First-principles data

1. intermetallic Ta7Zn6 [R-3m]: N12 density of states within about 0.4 eV of the Fermi level 0.522 states/eV per atom
2. Ga3Ca3Si2SbO14 [P321]: LDA calculated smallest direct gap 3.762 eV
3. Sc3IrO6 (scandium iridium oxide) [R-3]: r2SCAN calculated smallest direct gap 2.459 eV
4. intermetallic PtCd7 [Fm-3m]: PBEsol density of states within about 0.2 eV of the Fermi level 0.283 states/eV per atom
5. delafossite CuGaO2 [R-3m], -0.75% uniaxial strain along [11-20]: r2SCAN volume 10.9 Å³/atom [expt.: unstrained CuGaO2 (R-3m): volume = 11.32 Å³/atom (diffraction)]
6. LuBiC3N6 [R3]: r2SCAN electron effective mass 1.16 m_e
7. Na5InF8 (sodium indium fluoride) [C2/m], in the unit cell of Ag5InF8: LDA calculated smallest direct gap 4.315 eV
8. Ti2CoSb (titanium cobalt antimonide) [P21/m], in the unit cell of Zr2CoSb: optPBE-vdW density of states within about 0.2 eV of the Fermi level 0.958 states/eV per atom
9. Pb5S2SeTe2 [I4mm], (110) in-plane biaxial strain of +2.4%: r2SCAN strain normal to the (110) plane -0.611 %
10. AlIn6P3As4 [R3m], at 3 GPa: r2SCAN volume 20.6 Å³/atom
11. Cd3ZnS3Se [P4/mmm]: r2SCAN volume 20.1 Å³/atom
12. Ni5Al [Pmmn]: EAM (force field) shear modulus (Hill average) 60.43 GPa, Young's modulus (Hill average) 158.6 GPa, Poisson's ratio (Hill average) 0.312, longitudinal speed of sound in a polycrystal 5.381 km/s, transverse speed of sound in a polycrystal 2.813 km/s, elastic Debye temperature 413.7 K
13. SrMn3O4 [Cmmm]: HSE06 largest spin moment on one atom 4.218 μB
14. Co2Pt2Ni3 [Cmmm]: r²SCAN-L magnetic moment 0.94 μB/atom
15. BSb [P42/mnm]: SevenNet-l3i5 (machine-learned potential) volume 18.8 Å³/atom
16. U2O2Cl5 [Cmmm]: PBEsol (remark: doubtful) density of states within about 0.2 eV of the Fermi level 1.669 states/eV per atom, spin polarisation near the Fermi level 100 %
17. trigonal Ga2FeS4, moments aligned ferromagnetically: rev-vdW-DF2 lattice constant a 3.625 Å, lattice constant c 12.22 Å, density 3.862 g/cm³, mean distance to the nearest neighbour 2.287 Å [expt.: Ga2FeS4 (P-3m1): a = 3.654, c = 12.056 Å (diffraction)]
18. Zr6GaP2 (zirconium gallium phosphide) [P-62m], (0001) in-plane biaxial strain of +3%: r2SCAN strain normal to the (0001) plane -2.477 %
19. Sn3S2Te [Immm]: r2SCAN formation energy -0.30 eV/atom
20. intermetallic Ba2Rh2Zn [R-3m]: PET-OMat-S (machine-learned potential) volume 34.6 Å³/atom
21. LiCuN (lithium copper nitride) [Pmn21]: RPA@r²SCAN (remark: doubtful: it includes the strain energy of another functional's geometry) formation energy 0.07 eV/atom
22. AlB4N5 [I-4], [001] axis strained uniaxially by -3%: HSE06 mean transverse strain 0.793 %
23. AlGa2N2P [Imm2], (010) in-plane biaxial strain of -0.5%: B1WC onset of strong absorption (10 per μm) 3.909 eV, reflectance at 589 nm 20.36 %, refractive index at 589 nm 2.644, extinction coefficient at 589 nm 0.020, refractive index at 193 nm 2.981, extinction coefficient at 193 nm 1.897
24. Ga7P2As3Sb2 [R3m]: r2SCAN volume 23.7 Å³/atom
25. changchengite (BiIrS), -3.6% uniaxial deformation along [001], cell otherwise fixed: TASK electron effective mass 0.41 m_e
26. Tl5Br4I [C2/m], +3% biaxial strain in the (001) plane, other dimensions held: r2SCAN calculated band gap 2.61 eV
27. intermetallic V3Pd2Pt [P4/mmm], [110] axis strained uniaxially by +0.8%: mBEEF volume 13.7 Å³/atom
28. PbSn4HgSe6 [P2/m], +3% biaxial strain in the (010) plane, other dimensions held: WC density of states within about 0.4 eV of the Fermi level 0.175 states/eV per atom
29. Sr2Sn3O8 [C2/m]: r2SCAN calculated band gap 3.03 eV
30. Mo2W2S5Te3 [P3m1]: HSE06 calculated band gap 0.31 eV
31. KGdTe4 (potassium gadolinium telluride) [P4/nbm]: HSE06 largest spin moment on one atom 7.099 μB
32. Pb3SrTa2O9 (lead strontium tantalum oxide) [P-3m1]: r2SCAN volume 15.8 Å³/atom